[DFT-HSE06] Ga3TeS2, 2D sheet: ionization energy = 6.20 eV
[rev-vdW-DF2] CdCl2-type CoCl2, 2D sheet, layer count 4: ionization energy = 6.38 eV
[vdW-DF-cx] ordered GeS0.5Se0.5 (Pmc21, orthorhombic), 2D sheet, layer count 2 (remark: doubtful): ionization energy = 4.67 eV; vs measured: GeS0.5Se0.5 (alloy, Pnma): ionisation energy 5.6 eV (XPS)
[HSE06@PBE] ferroelectric LiNbO3 (R3c, rhombohedral), (11-20) surface, 10.3 Å slab: ionization energy = 8.15 eV
[DFT-HSE06] Mg5ZnO6 (Cmmm), (010) surface, 6.3 Å film: ionization energy = 5.47 eV
[DFT-HSE06] Sn2ZnO3, neutral Sn-on-Zn antisite in a sheet, 36-atom cell (remark: doubtful): ionization energy = 5.82 eV
[PBE+D3] 4H-SnS2, 2D sheet, layer count 5 (remark: doubtful): ionization energy = 6.56 eV; vs measured: SnS2 (P-3m1): ionisation energy 6.44 eV (single crystal, 300 K, slight surface contamination, possible band bending, XPS)
[HSE06@PBE] scheelite-type CaWO4, (001) surface, 5.8 Å slab: ionization energy = 8.76 eV
[DFT-PBEsol] ScInO3 (R-3, rhombohedral), (0001) surface, 9.6 Å slab: ionization energy = 6.49 eV
[rSCAN] ordered Cd0.5Hg0.5Te (R3m, rhombohedral), (11-20) surface, 7.1 Å slab: ionization energy = 5.39 eV
[DFT-PBEsol] ordered MoS1.5Se0.5, 2D sheet (remark: doubtful): ionization energy = 5.57 eV
[PBEsol+D3(BJ)] ordered InSe0.5S0.5 (Cm, monoclinic), 2D sheet, 1 layer thick: ionization energy = 5.49 eV